- V5W2Cr [I4/mmm]: r2SCAN meta-GGA cell parameter a 4.259 Å, c lattice constant 12.00 Å
- Ga3Al2As4Sb(010) [Cm, monoclinic], slab thickness = 6.1 Å: HSE12s ionisation energy 5.50 eV
- Cd5ZnSe6 [P3m1, trigonal], neutral Se-site vacancy (site 5 of 6), 36-atom host supercell, chemical potentials taken from the elemental phases: PET-OMat-S (machine-learned potential) defect formation enthalpy ΔH_f 2.79 eV
- Nb2RuCo3 [R-3m, rhombohedral]: SevenNet-l3i5 (machine-learned potential) atomic volume 13.5 Å3/atom
- Mg3Y2Si3N8 [Pm], Sb substituting for Si (site 2 of 2), 1 in 6: r2SCAN meta-GGA cell parameter a 4.918 Å, b 6.676 Å, c lattice constant 6.146 Å, mean dopant-site bond length (CN = 4) 1.980 Å, relative change in mean atomic volume 4.248 %
- Y3Ge2 [P4/mbm, tetragonal]: SevenNet-l3i5 (machine-learned potential) G_H 32.45 GPa, VRH-averaged elastic modulus E 84.48 GPa, elastic tensor component C11 121.3 GPa, elastic tensor component C12 47.63 GPa, elastic tensor component C13 50.68 GPa, elastic tensor component C33 100.2 GPa
- Co3PdNi6(010) [P2_1/m, monoclinic], slab thickness = 5.2 Å: DFT (PBEsol) net magnetization 1.01 μ_B/atom
- GdB4 [P4/mbm], C substituting for B (site 3 of 3), 1 in 32: DFT (PBEsol) near-Fermi-level density of states (DOS, window half-width ≈ 0.4 eV) 0.182 states/eV per atom, spin polarization ratio near the Fermi energy -38.17 %, net spin magnetisation per cell 55.11 Bohr magnetons, largest single-site spin moment (m_max) 6.874 Bohr magnetons
- Mn2AuC [R-3m, rhombohedral]: WC (remark: doubtful: it includes the strain energy of another functional's geometry) ΔE_f -0.07 eV atom⁻¹
- Co4InSe8 [I-4m2, tetragonal], Te at the Se position (3-fold site), sublattice concentration 1/16: rev-vdW-DF2 near-Fermi-level density of states (DOS, window half-width ≈ 0.4 eV) 0.632 states/eV per atom
- B-tantalum pentoxide(001), slab thickness = 13.4 Å: LAK calculated minimum direct band gap 3.480 eV [lab value: bulk Ta2O5 (Amm2): band gap 4.0 eV (powder, diffuse reflectance)]
- half-Heusler YbPdBi(110), slab thickness = 4.7 Å: r2SCAN meta-GGA (remark: doubtful) near-Fermi-level density of states (DOS, window half-width ≈ 0.2 eV) 4.791 states/eV per atom
- Cr3CoTe8 [C2/m, monoclinic], 2D sheet, 2 ML: r2SCAN+rVV10 near-Fermi-level density of states (DOS, window half-width ≈ 0.2 eV) 0.463 states/eV per atom, spin polarization ratio near the Fermi energy 14.98 %, largest single-site spin moment (m_max) 3.041 Bohr magnetons
- NbIrCuAl [F-43m], (110) surface, 6.5 Å film: r2SCAN meta-GGA electron work function 4.57 eV
- ScBiS2 [C2/c]: r2SCAN meta-GGA ΔE_f -1.45 eV atom⁻¹
- Zr6VTe2 [P-62m, hexagonal], Br at the Te position, doped with 25% bromine: rev-vdW-DF2 near-Fermi-level density of states (DOS, window half-width ≈ 0.4 eV) 0.955 states/eV per atom
- Rh2O3(II)-type indium oxide(010), slab thickness = 8.3 Å: DFT-LDA electron affinity χ 6.39 eV [lab value: In2O3 (Ia-3): electron affinity 4.5 eV]
- Ga2GeO5 [Pnnm, orthorhombic], Sn at the Ga position (6-fold site), sublattice concentration 1/8: GAM ΔE_sub 1.86 eV
- Y3Ni2Si2 [Immm, orthorhombic]: optPBE-vdW (remark: doubtful: it includes the strain energy of another functional's geometry) ΔE_f -0.72 eV atom⁻¹
- CaCu2Zn2(100) [I4/mmm, tetragonal], slab thickness = 8.2 Å: SevenNet-0 (machine-learned potential) γ_surf 0.77 J/m²
- CaMgLaAg(110) [P4mm, tetragonal], slab thickness = 10.6 Å: mBEEF (remark: doubtful: it includes the strain energy of another functional's geometry) γ_surf 0.71 J/m²
- NaAg2AsO4(100) [I-42m, tetragonal], slab thickness = 7.4 Å: HISS electron affinity χ 4.68 eV
- CaZn2Bi2(11-20) [P-3m1, trigonal], slab thickness = 9.1 Å: r2SCAN+SOC ionisation energy 3.61 eV
- Be2MgZnGe4N8 [Pm, monoclinic]: SevenNet-0 (machine-learned potential) atomic volume 10.6 Å3/atom
- Hf6CuTe2, slab model of the (10-10) surface, ~13 Å thick, indexed on the ordered crystal's axes, outermost Hf replaced by Zr: r2SCAN meta-GGA (remark: doubtful: the cells may be in different spin or electronic states, so their differences needn't come from the stated change) electron work function 3.39 eV
- RbIn3 [I-4m2, tetragonal]: DFT-LDA (remark: doubtful: it includes the strain energy of another functional's geometry) ΔE_f -0.18 eV atom⁻¹
- Ni3Pt [P6_3/mmc, hexagonal]: BEEF-vdW near-Fermi-level density of states (DOS, window half-width ≈ 0.4 eV) 1.634 states/eV per atom, spin polarization ratio near the Fermi energy -65.91 %, largest single-site spin moment (m_max) 0.701 Bohr magnetons
- Pb4Sn2S3Te3 [P3m1], Al substituting for Sn (next to 3 S and 3 Te), 1 in 6: DFT (PBEsol) ΔE_sub -0.04 eV
- MgYSc4Se8 [R3m, rhombohedral], neutral antisite Mg on the Se sublattice (next to 1 Mg and 3 Sc), 28-atom host supercell, chemical potentials taken from the elemental phases: r2SCAN meta-GGA defect formation enthalpy ΔH_f 5.00 eV
- NbW3S4Se4 [P-6m2, hexagonal], neutral Se-site vacancy (site 1 of 2), 36-atom host supercell, chemical potentials taken from the elemental phases: r2SCAN+rVV10 defect formation enthalpy ΔH_f 3.12 eV
- CoAl6Si2 [P-62m, hexagonal], Ge at the Si position, doped with 25% germanium: r2SCAN meta-GGA cell parameter a 6.565 Å, c lattice constant 3.681 Å, mean dopant-site bond length (CN = 9) 2.719 Å, relative change in mean atomic volume 0.956 %
- Mg2SiO4 (magnesium orthosilicate) [P-3m1, trigonal], Cu at the Mg position (site 2 of 2), sublattice concentration 1/12: DFT (PBEsol) ΔE_sub 5.18 eV